DFT results

TiAs2O6F2 [P-3] | PBEsol+DMFT | computed band gap: 4.91 eV
Ni3Ag3O4 [R-3m] | DFT-LDA | magnetic moment: 0.10 μB/atom
AuPbAs [P3m1], on the lattice of AuSnAs | LDA+SOC | density of states within about 0.2 eV of the Fermi level: 0.479 states/eV per atom | mean Fermi velocity: 9.183 10⁵ m/s
CoPtNi2 [F222] | r2SCAN meta-GGA | volume: 12.0 Å³/atom
AlB4N5 [R3m], at a pressure of 10 GPa | GGA-PBEsol | lowest optical phonon at the zone centre (negative if imaginary): 170.1 cm⁻¹ | mean lattice thermal conductivity at 300 K: 242.5 W/(m K) | lattice thermal conductivity across the c axis at 300 K: 320.0 W/(m K) | mean lattice thermal conductivity at 300 K with a single isotope of each element: 298.6 W/(m K)
trirutile-type magnesium tantalate, (001) biaxial strain, ε = -3% | GGA-PBEsol | static dielectric constant: 31.3 [experimental value: unstrained MgTa2O6 (P42/mnm): static permittivity 28 (powder, microwave dielectric measurement)]
BaPdZn2 [R-3m], (0001) biaxial strain, ε = +3.6% | GGA-PBEsol | computed band gap: 0.00 eV
NaBC [P-6m2] | r2SCAN meta-GGA | electron effective mass: 0.34 m_e
LiLaYC3O9F [P3m1] | r2SCAN meta-GGA (remark: doubtful: two programs disagree under PBEsol) | electron effective mass: 1.70 m_e
LuSbSe [I4/mmm], lattice parameters set to ScSbSe values | SevenNet-0 (machine-learned potential) | lowest optical phonon at the zone centre (negative if imaginary): 41.42 cm⁻¹
In4Sb2S3 [P-3m1] | r2SCAN+D3(BJ) | lowest optical phonon at the zone centre (negative if imaginary): 22.77 cm⁻¹
SrAuAl3 [I4mm] | GGA-PBEsol | bulk modulus: 74 GPa
VWS3Se [P3m1], lattice parameters set to TaWS3Se values | v2-sregTM | density of states within about 0.2 eV of the Fermi level: 0.198 states/eV per atom | spin polarisation near the Fermi level: -66.36 % | largest spin moment on one atom: 0.900 μB
CaZrGeO5 [P-1] | r2SCAN+rVV10 | computed band gap: 4.46 eV
MgZrPdAg [F-43m] | TPSS (remark: doubtful: it includes the strain energy of another functional's geometry) | formation energy: -0.38 eV/atom
PbAg2Se2 [P-3m1] | DFT-LDA | elastic constant C44: 25.60 GPa | Poisson's ratio (Hill average): 0.376 | longitudinal speed of sound in a polycrystal: 3.404 km/s | transverse speed of sound in a polycrystal: 1.516 km/s | elastic Debye temperature: 178.4 K
CeTeCl [P4/nmm] | HSE06 hybrid DFT | density of states within about 0.2 eV of the Fermi level: 1.374 states/eV per atom | spin polarisation near the Fermi level: 100 % | largest spin moment on one atom: 0.989 μB
WMoPt4 [P4/mmm] | r2SCAN meta-GGA | lattice constant a: 2.759 Å | lattice constant c: 12.03 Å | density: 19.22 g/cm³ | mean distance to the nearest neighbour: 2.736 Å | shortest distance from W to its first shell of neighbours: 2.736 Å | longest distance from W to its first shell of neighbours: 2.759 Å
HfTiTa8Mo2 [P-1] | GGA-PBEsol | density of states within about 0.4 eV of the Fermi level: 1.228 states/eV per atom | shear modulus (Hill average): 59.31 GPa | Young's modulus (Hill average): 161.5 GPa | highest zone-centre vibration of the computed cell: 221.0 cm⁻¹ | energy of mixing from TiTa4Mo and HfTa4Mo in the C2/m structure: 4.821 meV/atom | Poisson's ratio (Hill average): 0.361
SiTe [Cmc21] | HSE06 hybrid DFT | computed smallest direct gap: 1.103 eV
MgPt3 [Fmmm] | r2SCAN meta-GGA | lattice constant a: 5.580 Å | lattice constant b: 5.576 Å | lattice constant c: 7.903 Å | density: 16.47 g/cm³ | mean distance to the nearest neighbour: 2.788 Å | mean distance from Mg to its 12 nearest neighbours: 2.791 Å
Ta3NbCo4Ge4 [P-43m], +1% uniaxial deformation along [110] | HSE06 hybrid DFT | volume: 15.1 Å³/atom
wolframite-type scandium tantalate, -3% [010] uniaxial strain, lateral dimensions fixed | r2SCAN+SOC | energy relative to the unstrained cell: 8.938 meV/atom | uniaxial stress, positive in tension: -8.266 GPa
gamma-gallium(II) selenide, -2% uniaxial deformation along [1-100] | r2SCAN+D3(BJ) | energy relative to the unstrained cell: 2.978 meV/atom | uniaxial stress, positive in tension: -1.948 GPa
lithium thioantimonate (Li3SbS4) [P-43m], (001) biaxial strain, ε = +1% | GGA-PBEsol | energy relative to the unstrained cell: 0.467 meV/atom | mean in-plane stress, positive in tension: 0.347 GPa
CuC4N2H4Cl2 [C2/m], at a pressure of 3 GPa | PBEsol+SOC | largest spin moment on one atom: 0.509 μB | largest orbital moment on one atom, in size: 0.019 μB
Ni2Ga2Si [P-3m1] | GGA-PBEsol | bulk modulus: 157 GPa
tetragonal potassium azide [I4/mcm], -2% uniaxial deformation along [100] | DFT-LDA | energy relative to the unstrained cell: 0.958 meV/atom | uniaxial stress, positive in tension: -1.031 GPa
Ti3TaSi2 [Cmmm] | HSE06 hybrid DFT | density of states within about 0.2 eV of the Fermi level: 0.572 states/eV per atom
Ba2IrZnO6 [Fm-3m], -2% biaxial strain in the (001) plane | PBEsol+SOC (remark: not the ground state) | density of states within about 0.2 eV of the Fermi level: 0.534 states/eV per atom | largest spin moment on one atom: 0.699 μB | largest orbital moment on one atom, in size: 0.059 μB
MgCu2GeO4 [I-4] | MACE-MPA-0 (machine-learned potential) | formation energy: -1.48 eV/atom
SrCaBi4O8 [Cm] | EV93 | mean electronic relative permittivity: 4.777 | long-wavelength refractive index (mean over directions): 2.186